Compound; Space group; Case; Theory; Remark; Result; experiment
Ru7Co; Fm-3m; -1.6% biaxial strain in the (001) plane; optB88-vdW; -; DOS within ~0.2 eV of EF 1.038 states/eV per atom; -
Al1 C2 S1 Ti4; P-6m2; -; AM05; doubtful: it includes the strain energy of another functional's geometry; E_f -1.06 eV/atom; -
Mn1 Pt2 Se6; C2/m; spins alternating (110) planes; r2SCAN+rVV10; -; volume per atom 22.2 Å³ per atom; -
Hf3 N6 Ta1 Zr2; P3m1; -; SOGGA11; -; E_f -1.69 eV/atom; -
TaW3S5Te3; P3m1; -; rev-vdW-DF2; -; E_f -0.63 eV/atom; -
RaVF6; R-3m; -; DFT-r2SCAN; doubtful; direction-averaged hole mass mh (harmonic mean) 7.454 m_e; -
rock-salt YSe; Fm-3m; -; DFT-r2SCAN; -; "DOS within ~0.2 eV of EF 0.492 states/eV per atom; average band velocity magnitude at EF 8.553 10⁵ m/s"; -
Fe3 Mn1 Ni1 Pd3; Pmm2; -; mBEEF; -; magnetic moment 1.88 μB/atom; -
La2Y3LuO9; P3m1; -3.6% uniaxial strain along [0001], other dimensions held; SevenNet-0 (machine-learned potential); -; "strain energy 9.462 meV/atom; uniaxial tensile stress (negative in compression) -5.842 GPa"; -
ilmenite-type ZnSnO3; R-3; -; DFT-HSE06; -; "theoretical minimum direct band gap 3.449 eV; direction-averaged hole mass mh (harmonic mean) 2.632 m_e"; band gap = 3.7 eV (powder, optical absorption)
Pb7 S1 Te6; C2/m; +1% biaxial strain in the (001) plane; sX-LDA; -; theoretical band gap 0.82 eV; -
Ba3GeS4; P4/mmm; -; TASK; -; theoretical minimum direct band gap 1.871 eV; -
BaNb2O6; Pmma; +2.4% biaxial strain in the (001) plane, other dimensions held; DFT-PBEsol; doubtful: the result may have an error that comes from the set-up or the analysis; average electron effective mass 0.63 m_e; -
Al1 B2 Ga2 N5; R3m; -; PET-MAD-S 1.6 (machine-learned potential); -; lowest optical-branch frequency at the BZ center (negative for an imaginary mode) 61.59 cm⁻¹; -
InSiTe3; -; sheet, +1.5% biaxial strain in its plane; DFT (LDA); -; ionisation energy 5.46 eV; -
Fe5RuPd4; Cmmm; -; DFT-PBEsol; -; volume per atom 12.9 Å³ per atom; -
Li1 O6 Os1 Sc2; P2_1/c; +1% biaxial strain in the (001) plane; DFT-r2SCAN; -; magnetic moment 0.30 μB/atom; -
C3 Hf4 In1; P6_3/mmc; -; LDA (VWN); -; DOS within ~0.4 eV of EF 0.220 states/eV per atom; -
Co1 Pd2 Zn1; P4mm; -; MACE-MPA-0 (machine-learned potential); -; volume per atom 13.9 Å³ per atom; -
Ac1 Na1 Pb2 S4; Cccm; -; DFT-HSE06; -; "ρ_calc 6.141 g cm⁻³; mean nearest-neighbor separation 2.956 angstrom; lattice parameter a 8.501 angstrom; unit-cell edge length b 11.88 angstrom; unit cell dimension c 8.493 angstrom"; -
MoWCoNi2Si4; C2; at 12 GPa; DFT-HSE06; -; DOS within ~0.4 eV of EF 0.276 states/eV per atom; -
Au1 Na1 O2; C2/m; -; MACE-MPA-0 (machine-learned potential); -; E_f -0.90 eV/atom; -
alpha-Mg2V2O7; -; -1% uniaxial strain along [010]; DFT-HSE06; -; "lattice parameter a 6.630 angstrom; unit-cell edge length b 8.307 angstrom; unit cell dimension c 9.504 angstrom; ρ_calc 3.393 g cm⁻³; mean nearest-neighbor separation 1.746 angstrom; min. Mg–1NN distance 2.012 angstrom"; "Mg2V2O7 (alpha, monoclinic, P21/c): a = 6.605, b = 8.414, c = 9.483 Å (powder XRD, on the paper's own axes); unstrained Mg2V2O7 (triclinic, P-1): density = 3.1 g/cm³"
Ru1 Ta4; I4/m; -; PET-OMat-S (machine-learned potential); -; "stiffness matrix element C44 70.72 GPa; Poisson's ratio (Hill) 0.355; longitudinal sound speed in the polycrystalline material 4.410 km/s; polycrystalline shear wave velocity 2.091 km/s; Debye temperature derived from elastic moduli 270.9 K"; -